[r²SCAN] triclinic Ru₅ZnAl₇ in P1̄: rms group velocity of electrons at the Fermi energy = 4.18 10⁵ m/s, a-axis plasma frequency = 3.04 eV, b-axis plasma frequency = 3.19 eV, c-axis plasma frequency = 3.21 eV
[r²SCAN] Na2Ta8C9 in R-3m: density = 11.19 g cm⁻³, energy relative to the most stable decomposition products = 119 meV/atom, cohesive energy (E_coh) = 7.53 eV atom⁻¹, total DOS at the Fermi energy = 0.25 per eV per atom
[r²SCAN+U] triclinic La₁₅Ni₉O₃₂ in P1: theoretical band-gap energy = 0.0 eV
[the study of adsorption in HSE06 (starting from r²SCAN's structures)] monoclinic ordered Hf₀.₅Ti₀.₅O₂ (001) surface in C2/c: DFT-HSE06 adsorption energy of atomic hydrogen = 0.18 eV
[HSE06] tetragonal BeAl₂SiN₄ in I4̄2m: theoretical min. direct gap = 4.69 eV
[r²SCAN+rVV10] CsNbWO5F2 in Pmn21: magnetic moment = 0.0 μ_B/atom
[r²SCAN] CdOsO4 in Cmmm: theoretical min. direct gap = 0.58 eV
[r²SCAN] PtHg in P4/mmm: volume = 18 Å^3/atom [experiment: volume 16.88 Å³/atom (diffraction)]